formula & symmetry & case & theory & remark & result & measured \\
\hline
MgCd2HgTe4 & Cm, No. 8 & uniaxial strain ∥ [001]: -2.4% & PBE+D3(BJ) & - & hole mass (harmonic mean over directions) 0.173 m_e & - \\
wurtzite CdSe & - & ε_biax = +0.8% in the (11-20) plane & DFT-PBEsol & - & lattice constant a 4.325 Å; lattice constant c 7.087 Å; density 5.585 g/cm³; mean distance to the nearest neighbour 2.641 Å; shortest distance from Cd to its first shell of neighbours 2.641 Å; longest distance from Cd to its first shell of neighbours 2.650 Å & unstrained CdSe (P63mc): density = 5.74 g/cm³ (300 K); unstrained CdSe (wurtzite, P63mc): a = 4.309 Å (table headed low temperature) \\
ZrTe2 & - & sheet, +0.5% uniaxial strain along a shortest lattice vector & CHGNet 0.3.0 (machine-learned potential) & without LO-TO splitting & highest zone-center phonon 122 cm-1 & - \\
wurtzite GaN & P63mc & -2% biaxial strain in the (0001) plane & PET-MAD-S 1.6 (machine-learned potential) & without LO-TO splitting & highest zone-center phonon 703 cm-1 & unstrained GaN (P63mc): highest zone-centre phonon = 692 cm⁻¹ (300 K, inelastic x-ray scattering) \\
LiNaO & P4/nmm, No. 129 & ε_biax = -1.6% in the (001) plane & DFT-PBEsol & without LO-TO splitting & highest zone-center phonon 600 cm-1 & - \\
Ba3ZrNb2O9 & P4/mmm & - & DFT-r2SCAN & - & volume 14.1 Å³/atom & - \\
SmCe & P4/mmm, No. 123 & - & PET-OMat-S (machine-learned potential) & without LO-TO splitting & highest zone-center phonon 105 cm-1 & - \\
tetragonal BaTiO3 & - & uniaxial strain ∥ [100]: -1% & SevenNet-l3i5 (machine-learned potential) & without LO-TO splitting & highest zone-center phonon 570 cm-1 & unstrained BaTiO3 (P4mm): highest zone-centre phonon = 519 cm⁻¹ (polycrystal, Raman) \\